Benchmark for Cs2GaH3P4O14 (P21/c)

Volume. Calculations give 14.15 Å³/atom with DFT-r2SCAN. In the lab it is 14.11 Å³/atom (diffraction).